Formula & Symmetry & System & experiment & Theory & Calculated band gap [eV] \\
\hline
rhombohedral CaO3Zn2 & R3 & at 5 gigapascals & - & HSE06@PBE & 3.30 \\
cubic AgCu2Sn & F-43m & at 16 gigapascals & - & DFT-PBE & 0.00 \\
MoTe2 (molybdenum ditelluride) & - & 2D form, +0.5% equibiaxial in-plane strain & - & DFT-HSE06 & 1.50 \\
SbNbO4 & Pna21 & - & band gap = 3.1 eV (powder) & DFT-r2SCAN & 3.00 \\
Ge3Sn3N8 & Pm & - & - & PBE0@PBE & 2.68 \\
rhombohedral InN7Sc6 & R-3m & +3% (0001) biaxial strain & - & DFT-PBEsol & 0.17 \\
Hf3Zr3SiN7 & I4mm & - & - & DFT-PBE & 0.00 \\
alpha-TiNBr & Pmmn & -3% uniaxial strain along [001] & - & DFT-HSE06 & 1.57 \\
WSeTe & P-3m1 & P-3m1 order with 0% unlike pairs & - & DFT (LDA) & 0.62 \\
zinc-blende tin telluride & - & - & SnTe (rock salt): band gap = 0.18 eV (300 K, direct) & DFT-HSE06 & 0.31 \\
cubic cesium cadmium chloride & Pm-3m & +3% (001) biaxial strain & unstrained CsCdCl3 (P63/mmc): optical gap = 4.75 eV (optical absorption) & BLYP & 1.18 \\
Sb4AlP2As3 & I-4m2 & on the lattice of In4AlP2As3 & - & HSEsol & 0.00 \\